Crystal & Symmetry & System & Functional & Remark & Volume [Å³ per atom] & experimental value \\
\hline
Ba₃Si₆N₂O₁₂ & P3̄, #147 & -1% axial strain in the [11̄00] direction & DFT (r2SCAN) & - & 13.8 & - \\
LiCr3O8 & Pnnm & +1% uniaxial strain along [001] & PET-OMat-S (machine-learned potential) & not the ground state & 12.5 & - \\
TaV₂N₃ & Cm, #8 & - & DFT (r2SCAN) & - & 9.4 & - \\
TaGe₂ & I4/mmm, #139 & +2% axial strain in the [100] direction & rev-vdW-DF2 & - & 16.8 & unstrained TaGe2 (P6222): volume 15.79 Å³/atom (diffraction) \\
LiH₂N & Fddd, #70 & - & MACE-MPA-0+D3(BJ) (machine-learned potential) & - & 8.1 & LiH2N (I-4): volume 8.15 Å³/atom (diffraction) \\
NbTiO₄ & P4/mmm, #123 & +0.8% axial strain in the [001] direction & MACE-MPA-0 (machine-learned potential) & - & 10.3 & - \\
ordered Mg₀.₅Zn₀.₅O & P3m1, #156 & - & SevenNet-l3i5 (machine-learned potential) & - & 12.3 & - \\
BaAu₅ & P6/mmm, #191 & - & MACE-MPA-0 (machine-learned potential) & - & 23.0 & volume 21.23 Å³/atom (diffraction) \\